DFT results

PtPdTe$_{2}$ in Pmmm was studied in GGA-PBEsol, where its density of states within about 0.2 eV of the Fermi level equals 0.181 states/eV per atom and its mean Fermi velocity equals 5.162 10⁵ m/s.

GaAuSeTe in R3m (biaxially strained by -0.5% in the (0001) plane) was studied in SevenNet-0 (machine-learned potential), where its energy relative to the unstrained cell equals 0.383 meV/atom and its mean in-plane stress, positive in tension equals -0.431 GPa.

Within vdW-DF-cx, ordered Hf$_{0.25}$Zr$_{0.75}$O$_{2}$ in Amm2 is found to have a mean electron mass of 0.83 m_e.

Within r²SCAN, GeSi3O8 in P-4 (+1% biaxial strain in the (001) plane) is found to have a lattice constant a of 4.990 Å, a lattice constant c of 7.388 Å, a density of 2.572 g/cm³, a mean distance to the nearest neighbour of 1.627 Å, a shortest distance from O to its first shell of neighbours of 1.618 Å and a longest distance from O to its first shell of neighbours of 1.731 Å.

AlCo$_{2}$CuO$_{4}$ in C2/m (biaxially strained by -1% in the (001) plane) was studied in GGA-PBE, where its volume equals 10 Å³/atom.

Within revPBE, HgCdSTe in P3m1 (biaxially strained by -0.8% in the (0001) plane) is found to have a volume of 32 Å³/atom.

Sr$_{3}$NCl$_{3}$ in Pm-3m was studied in GGA-PBEsol (remark: doubtful), where its mean electronic relative permittivity equals 4.853 and its long-wavelength refractive index (mean over directions) equals 2.203.

When ZnPt3 (Pm-3m) is measured, the volume is 14.75 Å³/atom (diffraction). L12 ZnPt$_{3}$ was studied in r²SCAN, where its volume equals 15 Å³/atom.

Within r²SCAN, La$_{2}$NBr$_{3}$ in Ibam (pressure: 3 GPa) is found to have a calculated smallest direct gap of 3.478 eV.

Within GGA-PBEsol, SnAg$_{2}$Au$_{3}$ in C2/m is found to have a volume of 18 Å³/atom.

Ge$_{9}$C in R3m was studied in GGA-PBE, where its lowest optical phonon at the zone centre (negative if imaginary) equals 47.06 cm⁻¹.

Ca$_{4}$BaSi$_{3}$ in P4/mmm was studied in GGA-PBE, where its bulk modulus equals 37 GPa.

Within GGA-PBEsol, TaNbMoP3 in Amm2 is found to have a volume of 15 Å³/atom.

When unstrained Cd2V2O7 (P-1) is measured, the volume is 12.79 Å³/atom (296 K, diffraction). thortveitite-type cadmium pyrovanadate (biaxially strained by -2.4% in the (001) plane) was studied in PET-MAD-S 1.6 (machine-learned potential), where its volume equals 14 Å³/atom.

Within PET-MAD-S 1.6 (machine-learned potential), Cd$_{6}$S$_{3}$SeTe$_{2}$ in P3m1 is found to have an elastic constant C44 of 12.60 GPa.

Experimentally, unstrained WO3 (P21/c) has a volume of 13.22 Å³/atom (diffraction). WO3 in P1 (-2.25% biaxial strain in the (001) plane) was studied in MACE-MPA-0 (machine-learned potential) (remark: doubtful), where its volume equals 16 Å³/atom.

PbZrO3 in Amm2 (+1.6% biaxial strain in the (001) plane) was studied in CHGNet 0.3.0+D3(BJ) (machine-learned potential), where its energy relative to the unstrained cell equals 4.581 meV/atom and its mean in-plane stress, positive in tension equals 3.158 GPa.

Zn$_{2}$RbBO$_{3}$F$_{2}$ in R32 was studied in r²SCAN, where its energy of formation equals -2.4 eV/atom.

Within GGA-PBEsol, PtCo$_{6}$Mn in P4/mmm (remark: doubtful) is found to have a net moment of 0.7 μB/atom.

Within GGA-PBE, L10 FeNi in P4/mmm (biaxially strained by +1% in the (001) plane) (remark: without LO-TO splitting) is found to have a top optical phonon of 288 cm-1.

Within GGA-PBEsol, Co3Ni3Cd2C2 in P4mm is found to have a density of states within about 0.2 eV of the Fermi level of 0.768 states/eV per atom, a spin polarisation near the Fermi level of 7.67 % and a largest spin moment on one atom of 0.295 μB.

Experimentally, CrSb (B8_1 (NiAs type), P63/mmc) has an ordered moment of 2.7 μB (for Cr, given as 2S, below Neel point, neutron diffraction). zincblende chromium antimonide in F-43m was studied in GGA-PBE, where its density of states within about 0.4 eV of the Fermi level equals 0.484 states/eV per atom, its spin polarisation near the Fermi level equals 98.34 %, its largest spin moment on one atom equals 3.210 μB and its energy relative to the P63/mmc structure equals 501.0 meV/atom.

Within GGA-PBE, NbTa$_{2}$N$_{3}$ in P-6 (biaxially strained by -2.25% in the (10-10) plane, cell otherwise fixed) is found to have a mean distance to the nearest neighbour of 2.064 Å, a shortest distance from N to its first shell of neighbours of 2.021 Å and a longest distance from N to its first shell of neighbours of 2.153 Å.

Ni$_{2}$Ge (dinickel germanide) in P6$_{3}$/mmc (pressure: 1.5 GPa) was studied in TPSS, where its density of states within about 0.2 eV of the Fermi level equals 0.601 states/eV per atom.

Within GGA-PBEsol, awaruite (FeNi$_{3}$) (biaxially strained by +2.4% in the (110) plane) is found to have a density of 8.793 g/cm³, a mean distance to the nearest neighbour of 2.430 Å, a shortest distance from Fe to its first shell of neighbours of 2.430 Å, a longest distance from Fe to its first shell of neighbours of 2.525 Å and a strain normal to the (110) plane of -1.449 %.

In the lab, SnCoMn2 (F-43m) shows a saturation moment per atom of 0.745 μB (polycrystal, 5 K, SQUID). Within r2SCAN+rVV10, SnCoMn$_{2}$ in F-43m is found to have a net moment of 2.2 μB/atom.

ZrHfPb$_{2}$O$_{6}$ in Fm-3m was studied in GGA-PBE, where its energy of formation equals -2.4 eV/atom.

AuHf$_{2}$ in I4/mmm was studied in GGA-PBEsol, where its energy of formation equals -0.5 eV/atom.

IrRu in P-6m2 (fixed LiIr cell) was studied in SCAN (remark: doubtful), where its density of states within about 0.2 eV of the Fermi level equals 0.843 states/eV per atom.

Within rigid-ion Morse (force field), Al$_{2}$O$_{3}$ (aluminum oxide) in R3m (uniaxial strain ∥ [0001]: +2.4%) is found to have a lowest optical phonon at the zone centre (negative if imaginary) of 136.5 cm⁻¹.

Within DFT-LDA, RbAsF6 in R-3 is found to have a calculated band gap of 4.8 eV.

Within GGA-PBE, Al$_{3}$N$_{2}$P in P3m1 is found to have a volume of 13 Å³/atom.